Calculated properties

## tetragonal Cu2RhTi [I4/mmm], -1.5% [100] uniaxial strain
r²SCAN-L results
mean density of states in a window of roughly ±0.2 eV centred on EF: 0.419 states/eV per atom
Fermi-surface average of vF: 3.750 10⁵ m/s

## Cs2SeS2 [Cmc21], -3% uniaxial strain along [001]
HSE06 results
calculated band-gap energy: 2.23 eV

## Cu4Zr2Te5S [Cm], +3% biaxial strain in the (001) plane
evGW@r²SCAN results
calculated direct gap Eg,dir: 0.958 eV

## Fe2Pt3Pd7 [C2/m]
PBEsol results
polycrystalline longitudinal sound velocity: 4.842 km s⁻¹
speed of sound (shear waves, polycrystal): 2.380 km s⁻¹
Debye characteristic temperature from elastic data: 327.9 K

## rhombohedral Mg4NiGdGe2 [R-3m]
MACE-MPA-0 (machine-learned potential) results
ΔEf: -0.26 eV atom⁻¹

## monoclinic Ga4In2PSb5 [Cm]
HSE06 results
calculated direct gap Eg,dir: 0.472 eV

## monoclinic In2Au3Co [Cm]
HSE06 results
calculated band-gap energy: 0.00 eV

## orthorhombic PbNa2I4 [Imma], ordered, space group Imma, 46% unlike pairs
PET-OMat-S (machine-learned potential) results
ΔEf: -1.10 eV atom⁻¹

## tetragonal ordered Hf0.5Zr0.5GeO4 [P-42m]
LDA (VWN) results
calculated band-gap energy: 1.20 eV

## monoclinic Co2CrMn5Mo4 [C2/m]
mBEEF results
mean density of states in a window of roughly ±0.4 eV centred on EF: 1.070 states/eV per atom

## rhombohedral ordered Ba0.8Ca0.2Te [R-3m], ε_biax = +1.5% in the (0001) plane
MVS results
calculated direct gap Eg,dir: 2.690 eV

## rhombohedral ordered Cd0.4Hg0.2Zn0.4Te [R3m], ordered, space group R3m, 40% unlike pairs
SG4 results
remark: doubtful: it includes the strain energy of another functional's geometry
E_rel (reference: R3m ordering, 20% unlike pairs): -0.721 meV atom⁻¹

## trigonal HfZr2S2Se4 [P3m1], ε_biax = +0.75% in the (0001) plane
PBEsol0 results
calculated direct gap Eg,dir: 2.399 eV
median of the energy distribution of optical transitions: 5.556 eV

## monoclinic MoTiY2CSi2 [Cm]
HSE06 results
mean density of states in a window of roughly ±0.2 eV centred on EF: 0.337 states/eV per atom

## In2AsSb [P1]
MACE-MPA-0 (machine-learned potential) results
mean atomic volume: 32.9 A^3/atom

## orthorhombic W5NbTa2 [Cmmm]
HSE12s+SOC results
calculated band-gap energy: 0.00 eV

## monoclinic ordered CuBS1.5Se0.5 [Pc], -1.5% [100] uniaxial strain
r2SCAN results
a: 5.700 Å
b-axis length: 7.204 Å
length of lattice vector c: 5.854 Å
theoretical density: 4.599 g/cm^3
average nearest-neighbor distance: 2.029 Å
shortest S–X distance (X in the first shell): 1.923 Å

## monoclinic LaCN2Cl [P2_1/m], -3.6% biaxial (001) strain at constant perpendicular cell length
MACE-MPA-0 (machine-learned potential) results
elastic strain energy: 43.91 meV atom⁻¹
mean in-plane normal stress in the tension-positive convention: -13.61 GPa

## rhombohedral Al4Pt2Ti [R-3m]
SevenNet-l3i5 (machine-learned potential) results
lowest zone-centre optic mode frequency (negative when imaginary): 78.39 cm-1

## perovskite GaNdO3, +3% biaxial (001) strain at constant perpendicular cell length
LAK results
maximum spin magnetic moment on a single atom: 2.731 Bohr magnetons
observed: unstrained GaNdO3 (Pnma): ordered moment 1.1 μB (for Nd, powder neutron diffraction)

## orthorhombic Zn2Pb3Se2Te3 [Imm2]
PET-OMat-S (machine-learned potential) results
remark: without LO-TO splitting
ω_max(Γ): 178 cm-1

## tetragonal Ga2PdSc2 [P4/mbm]
BEEF-vdW results
mean density of states in a window of roughly ±0.2 eV centred on EF: 0.666 states/eV per atom

## hexagonal Al3Ir2RuSc3 [P-62m], -3.6% [0001] uniaxial strain, lateral dimensions fixed
r2SCAN results
average nearest-neighbor distance: 2.645 Å
shortest Sc–X distance (X in the first shell): 2.752 Å
longest Sc–neighbour distance in the first coordination sphere: 3.116 Å

## rhombohedral Ti2CdC [R-3m]
PET-OMat-S (machine-learned potential) results
lowest zone-centre optic mode frequency (negative when imaginary): 86.90 cm-1